Q: What does r2SCAN give for TaO [P4/nmm] (+2.4% strain applied along the [001] axis)?
A: The cell volume per atom is 11.6 Å³/atom.
Measurements on unstrained TaO (Fm-3m) find a volume of 10.50 Å³/atom (diffraction).

Q: What does PET-OMat-S (machine-learned potential) give for BaFeO$_{3}$ [Pm-3m] ((001) biaxial strain, ε = -1.5%)?
A: The cell volume per atom is 12.8 Å³/atom.
As measured, unstrained BaFeO3 (R3m) has a volume of 13.08 Å³/atom (293 K, diffraction).

Q: What does LDA give for SrAuCuGe2 [I-4m2] (+1.5% biaxial strain in the (001) plane)?
A: The cell volume per atom is 19.3 Å³/atom.

Task: estimate the HSE06 result for TiMoGe$_{2}$Si$_{2}$ [Amm2] (-1% strain applied along the [001] axis).
Answer: cell volume per atom 14.3 Å³/atom

Q: What does r2SCAN give for Pt [Fm-3m]?
A: The cell volume per atom is 15.3 Å³/atom.
As measured, Pt (Fm-3m) has a volume of 15.08 Å³/atom (diffraction).

Task: estimate the PET-OMat-S (machine-learned potential) result for Ga4AlN5 [Imm2].
Answer: cell volume per atom 11.5 Å³/atom

Q: What does PET-OMat-S+D3(BJ) (machine-learned potential) give for Na$_{2}$AgCl$_{3}$ [Immm]?
A: The cell volume per atom is 21.4 Å³/atom.

Q: What does HISS give for Al3AsSb2 [P63mc]?
A: The cell volume per atom is 26.8 Å³/atom.

Q: What does PET-OMat-S (machine-learned potential) give for MoWO5 [I4mm]?
A: The cell volume per atom is 18.7 Å³/atom.

Q: What does PBEsol+D3 give for MgGaAlSe$_{2}$STe [P1]?
A: The cell volume per atom is 25.2 Å³/atom.

Q: What does GFN1-xTB (tight binding) give for InAl2BP4 [R3m] (at 8 GPa)?
A: The cell volume per atom is 18.8 Å³/atom.

Q: What does optB86b-vdW give for fcc Pd?
A: The cell volume per atom is 14.9 Å³/atom.
Measurements on it find a volume of 14.71 Å³/atom (diffraction).